First-principles data

At the TM level, IrPtCu₂Al₂ (Fmm2, #42) shows a DOS near EF (about ±0.2 eV) of 0.501 states/eV per atom.
According to DFT-r2SCAN, Na4TeO5 (I4) (+1% biaxial strain in the (110) plane, other dimensions held) has a me* of 0.50 m_e.
At the DFT-PBEsol level, Y₄AuHg (P4/mmm, #123) (remark: without LO-TO splitting) shows a top zone-centre optical mode of 149 cm^-1.
According to SCAN+rVV10, C34H16 (P21/c) (-2.25% biaxial strain in the (001) plane) has a theoretical direct gap Eg,dir of 1.648 eV.
At the r²SCAN+rVV10 level, RuPdSb (F4̄3m, #216) shows an E_form of -0.06 eV/atom.
At the SevenNet-l3i5 (machine-learned potential) level, MgInF₅ (Immm, #71) shows an E_form of -2.91 eV/atom.
According to MACE-MPA-0 (machine-learned potential), Ag₃AlS₄ (I4̄2m, #121) has a bulk elastic modulus of 63 GPa.
According to DFT-HSE06, ordered RbTe₀.₇₅Se₀.₂₅ (Pm, #6) ((001) biaxial strain, ε = -1.5%) has a cell volume per atom of 39.0 Å³ per atom.
At the DFT-PBEsol level, VRu₂Zn (Fm3̄m, #225) shows an elastic stiffness constant C44 of 124.5 GPa, a Poisson's ratio (Voigt–Reuss–Hill average) of 0.344, a longitudinal wave velocity of the polycrystalline aggregate of 6.064 km/s, a polycrystalline transverse sound velocity of 2.960 km/s and a Debye temperature from elastic constants of 420.3 K.
According to r²SCAN+rVV10, TlNbOBr₄ (C2, #5) ((010) biaxial strain, ε = +0.8%) has a lattice constant a of 13.17 Å, a b-axis length of 3.958 Å, a unit-cell edge length c of 7.726 Å, a crystallographic density Dx of 5.474 g/cm^3, a mean distance to the closest neighbouring atom of 2.444 Å and a minimum first-shell coordination distance d_min of Br of 2.553 Å. As measured, TlNbOBr4 (C2) has a = 13.049, b = 4.027, c = 7.706 Å (crystal structure determination, on the paper's own axes).
According to HSE06+D3(BJ), CH7P7O4 (Pc) has a theoretical energy band gap of 1.93 eV.
At the DFT-PBEsol level, Pb2SnS3 (Immm) (started as Immm) shows a bulk elastic modulus of 60 GPa.
According to r²SCAN+D3(BJ), 1T-TiSe₂ (-0.75% uniaxial deformation along [11̄00]) has an average transverse strain of 0.178 %.
At the LAK level, PtPd₂In (P4/mmm, #123) shows a theoretical energy band gap of 0.00 eV.
According to MACE-MPA-0 (machine-learned potential), IrAuS₄ (P2/m, #10) has a Voigt–Reuss–Hill shear modulus of 36.15 GPa, an E_VRH of 89.49 GPa, a Poisson's ratio (Voigt–Reuss–Hill average) of 0.238, a longitudinal wave velocity of the polycrystalline aggregate of 3.756 km/s, a polycrystalline transverse sound velocity of 2.203 km/s and a Debye temperature from elastic constants of 271.4 K.
At the DFT-HSE06 level, Mg₅Zn (Amm2, #38) shows a DOS near EF (about ±0.2 eV) of 0.291 states/eV per atom.
At the r²SCAN+D3(BJ) level, BCl₃ (P6₃/m, #176) (under an applied pressure of 8 GPa) shows a bulk elastic modulus of 51 GPa.
At the N12 level, Nb₂Fe₃Co (P6₃/mmc, #194) shows a DOS near EF (about ±0.4 eV) of 1.372 states/eV per atom, a degree of spin polarisation around EF of 5.62 % and a largest local magnetic moment (spin contribution) of 0.935 Bohr magnetons.
According to DFT-HSE06, MgCd₂ZnSe₄ (P4̄2m, #111) has a me* of 0.14 m_e.
According to MACE-MPA-0 (machine-learned potential), CeMnNiGe2 (I-4m2) has a Voigt–Reuss–Hill shear modulus of 51.56 GPa, an E_VRH of 128.6 GPa, an elastic stiffness constant C11 of 147.1 GPa, an elastic stiffness constant C12 of 44.70 GPa, an elastic stiffness constant C13 of 64.36 GPa and an elastic stiffness constant C33 of 121.6 GPa.
According to DFT (LDA), Fe₃AlB₄ (Pmmm, #47) has a DOS near EF (about ±0.2 eV) of 0.647 states/eV per atom, a degree of spin polarisation around EF of -34.11 % and a largest local magnetic moment (spin contribution) of 0.980 Bohr magnetons.
At the HISS level, CsTlTcFCl₅ (P4mm, #99) (remark: doubtful: the cells may be in different spin or electronic states, so their differences needn't come from the stated change) shows a DOS near EF (about ±0.4 eV) of 0.300 states/eV per atom.
At the DFT-HSE06 level, MgLaPd₄In₂ (R3̄m, #166) shows a theoretical energy band gap of 0.00 eV.
At the DFT-r2SCAN level, Sc2MnCuSn4 (Amm2) (on the lattice of Sc2MnCuGa4) shows a DOS near EF (about ±0.2 eV) of 0.385 states/eV per atom.